With PBEsol+D3(BJ), we obtain for ZnSe in R3m (ε_biax = -2% in the (0001) plane) a calculated energy band gap of 1.14 eV. Measurements on unstrained ZnSe (F-43m) find a band gap of 2.6 eV (300 K). Calculations on MgRuO4 in Pnc2 (+1.6% biaxial strain in the (001) plane, other dimensions held) with HSE06 (remark: doubtful: it relaxed to a cell whose proportions differ from the given one's by over 8%) yield a calculated Eg (direct) of 1.147 eV, an elastic strain energy of 5.232 meV atom⁻¹ and a mean in-plane stress σ∥ (positive = tensile) of 4.726 GPa. Calculations on Al2CO in P-4m2 (ε_biax = +1% in the (001) plane) with PBEsol yield an elastic strain energy of 1.421 meV atom⁻¹ and a mean in-plane stress σ∥ (positive = tensile) of 2.085 GPa. Calculations on Y2ScInN4 in P4/mmm with LDA yield a mean atomic volume of 13.0 Å³ per atom. With LDA, we obtain for Rb2KTlBr4 in P2/m a low-frequency dielectric constant of 7.0. With r2SCAN, we obtain for pyrite-type GeN2 in Pa-3 (at 20 GPa) a frequency of the lowest Γ-point optical mode (negative values denote imaginary frequencies) of 240.1 cm⁻¹, an average high-frequency dielectric constant of 6.218, a mean long-wavelength refractive index of 2.494 and a linear birefringence (e-ray index minus o-ray index) of 0.000. With r2SCAN, we obtain for ordered Sn0.125Si0.875 in P-4m2 a mean atomic volume of 21.7 Å³ per atom. With EAM (force field), we obtain for TiCoAl5 in P4/mmm (remark: doubtful: it relaxed to a cell whose proportions differ from the given one's by over 8%; without LO-TO splitting) a maximum zone-center phonon frequency (no LO-TO splitting) of 301 cm⁻¹. With PBEsol+D3, we obtain for KHS in P2_1/m (remark: doubtful: it relaxed to a cell whose proportions differ from the given one's by over 8%) a calculated Eg (direct) of 3.260 eV. With HSE06+D3(BJ), we obtain for 2H-TaS2 in P6_3/mmc (ε_biax = +1.5% in the (0001) plane) a calculated energy band gap of 0.00 eV. With MGGAC, we obtain for SrAgSCl in P4/nmm an orientationally averaged effective hole mass (harmonic average) of 1.205 m_e. Calculations on Hf2PtSe6 in R-3 with LDA yield an orientationally averaged effective hole mass (harmonic average) of 0.275 m_e. With HISS, we obtain for LuInSe2 in R3m (ε_biax = +1% in the (0001) plane) a mean atomic volume of 28.2 Å³ per atom. With optB88-vdW, we obtain for Rb2SeI4 in I4/mmm (same cell size and shape as K2SeI4) a frequency of the lowest Γ-point optical mode (negative values denote imaginary frequencies) of 18.98 cm⁻¹. With r2SCAN, we obtain for Rh3Ir in Pm-3m (remark: without LO-TO splitting) a maximum zone-center phonon frequency (no LO-TO splitting) of 227 cm⁻¹. With r2SCAN, we obtain for Hf2NiSn3 in R-3m (same cell size and shape as Hf2NiAl3) a calculated energy band gap of 0.00 eV. Calculations on W4Ni3 in P6/mmm with PET-OMat-S (machine-learned potential) yield a frequency of the lowest Γ-point optical mode (negative values denote imaginary frequencies) of 37.85 cm⁻¹. With r2SCAN, we obtain for BaCuGa3 in I4mm (same cell size and shape as BaCuSn3) an electronic DOS in a window of about ±0.2 eV centered on the Fermi energy of 0.533 states/eV per atom, a free-carrier plasma energy averaged over all directions of 4.923 eV, an intraband plasma energy for polarisation parallel to the basal plane of 5.353 eV, a free-carrier plasma energy in the c direction of 3.923 eV, a ρ0λ averaged over transport directions of 14.10 10⁻¹⁶ Ω m² and an ab-plane ρ × λ of 12.01 10⁻¹⁶ Ω m². With rev-vdW-DF2, we obtain for LaYLuF3Br6 in Cm (remark: doubtful) an orientationally averaged effective hole mass (harmonic average) of 1.902 m_e. Calculations on Ag2SiS3 in Cc (under 2 GPa) with PBEsol yield a unit-cell edge length a of 6.432 Å, a cell parameter along the b axis of 11.99 Å, a c lattice constant of 6.380 Å, a mass density of 4.745 g cm⁻³, an avg. NN distance rNN of 2.220 Å and a shortest S–neighbor distance in the first coordination shell of 2.076 Å. As measured, Ag2SiS3 (monoclinic, P21/c) at ambient pressure has a density of 4.3988 g/cm³ (calculated from X-ray cell). Calculations on LaCuO2 in P6_3/mmc with r2SCAN (remark: without LO-TO splitting) yield a maximum zone-center phonon frequency (no LO-TO splitting) of 714 cm⁻¹. When LaCuO2 (3-layer polytype, R-3m) is measured, the highest zone-centre phonon is 652 cm⁻¹ (powder, Raman). Calculations on ordered K0.5Na0.5ICl2 in P-1 with r2SCAN+D4 yield a mean atomic volume of 32.9 Å³ per atom. Calculations on Mg3Cu2In in P4/mmm with MS0 yield a mean atomic volume of 17.5 Å³ per atom. Calculations on CaYRh2 in Cmmm with HSE06 yield a calculated energy band gap of 0.00 eV.